First-principles data

## InGa2P2As (space group #156), at 4 GPa
MS2 results
calculated min. direct gap: 0.852 eV

## lead(II) selenide, two-dimensional crystal, +0.5% in-plane uniaxial strain perpendicular to the shortest lattice vector
hybrid DFT (HSE06) results
calculated min. direct gap: 1.693 eV

## rock-salt rubidium chloride (space group #225)
PBE0 results
calculated min. direct gap: 6.860 eV
experiment: band gap 8.2 eV (NaCl type)

## indium monosulfide (space group #12)
PBE+D3(BJ) results
calculated min. direct gap: 1.440 eV
experiment: InS (orthorhombic, Pnnm): smallest direct gap 2.58 eV (single crystal, 10 K, optical absorption)

## cadmium sulphide (space group #186)
DFT-LDA results
calculated min. direct gap: 0.897 eV
experiment: CdS (sphalerite, F-43m): band gap 2.4 eV

## Ga4TeSe2S (space group #160), -2.25% uniaxial deformation along [11-20]
PBE+D3(BJ) results
calculated min. direct gap: 0.197 eV

## rubidium trisulfide (space group #36), (100) biaxial strain, ε∥ = +1%, ε⊥ = 0
DFT (PBE) results
calculated min. direct gap: 1.389 eV

## MgZn3O4 (space group #156), (11-20) biaxial strain, ε∥ = +2.4%, ε⊥ = 0
PBE0@PBE results
calculated min. direct gap: 3.555 eV
experiment: Mg0.25Zn0.75O (alloy, wurtzite, P63mc): band gap 3.8 eV (film, 300 K, optical absorption)

## BaCaLaAsO6 (space group #216)
PW91 results
calculated min. direct gap: 3.428 eV

## diaspore (HAlO2)
hybrid DFT (HSE06) results
calculated min. direct gap: 7.351 eV

## GeSi5N8 (space group #6), ε_biax = +2% in the (001) plane
DFT-LDA results
calculated min. direct gap: 3.900 eV

## tungsten(VI) oxide (space group #113), +0.5% uniaxial deformation along [110]
HSE06@PBE results
calculated min. direct gap: 2.943 eV
experiment: unstrained WO3 (P21/c): smallest direct gap 3.5 eV (direct optical gap, photoelectrochemical)

## SnSi5 (space group I-4m2)
HSE06@PBE results
calculated min. direct gap: 0.852 eV

## zinc-blende aluminum nitride, keeping the GaN lattice
DFT (r2SCAN) results
calculated min. direct gap: 4.048 eV
experiment: AlN (F-43m): smallest direct gap 5.93 eV (film, spectroscopic ellipsometry)

## InGa3P4 (space group #6)
PBE0@PBE results
calculated min. direct gap: 2.353 eV

## Mg2HfZrO6 (space group #123)
hybrid DFT (HSE06) results
calculated min. direct gap: 2.477 eV

## Sn3GeO8 (space group #12)
DFT (PBEsol) results
calculated min. direct gap: 0.552 eV

## Sr2PdO3 (space group #71), ε_biax = -1.5% in the (100) plane
HSE06@PBE results
calculated min. direct gap: 2.421 eV

## GaAlN2 (space group #156)
DFT (PBE) results
calculated min. direct gap: 2.688 eV

## Zr3HfO8 (space group #115)
GW (G0W0 from PBE) results
calculated min. direct gap: 5.716 eV

## LaOH (space group #70), at 6 GPa
hybrid DFT (HSE06) results
calculated min. direct gap: 3.246 eV

## chalcopyrite CuInSe2 (space group I-42d)
B3LYP results
calculated min. direct gap: 0.859 eV
experiment: band gap 1.0 eV

## potassium iodide (space group #225), at 3 GPa
DFT (r2SCAN) results
calculated min. direct gap: 5.039 eV
experiment: KI (Fm-3m) at ambient pressure: band gap 6.34 eV

## Ga3AlSb3As (space group #38), ε_biax = +1.2% in the (001) plane
DFT (PBEsol) results
remark: doubtful: the gap is so narrow that the bands may be crossed or inverted
calculated min. direct gap: 0.067 eV

## CdZnTe2 (space group #31)
HSE06@PBE results
calculated min. direct gap: 1.613 eV

## Pb3SnTi2O9 (space group #8)
BLYP results
calculated min. direct gap: 2.674 eV

## layered perovskite strontium orthotitanate, +1% uniaxial deformation along [100]
DFT-LDA results
calculated min. direct gap: 2.132 eV

## Ca2PbSnF8 (space group #99)
HSE06@PBE results
calculated min. direct gap: 4.322 eV

## In2GaAl3N6 (space group Cm), +3% shear strain between [100] and [010]
PBE+D3 results
calculated min. direct gap: 1.700 eV

## BaPbTi2O6 (space group #225)
WC results
calculated min. direct gap: 1.819 eV

## Ge2SiN4 (space group #9)
hybrid DFT (HSE06) results
calculated min. direct gap: 4.372 eV

## Al3Ta3N8 (space group #6), ε_biax = -0.75% in the (001) plane
HSE06@PBE results
calculated min. direct gap: 3.740 eV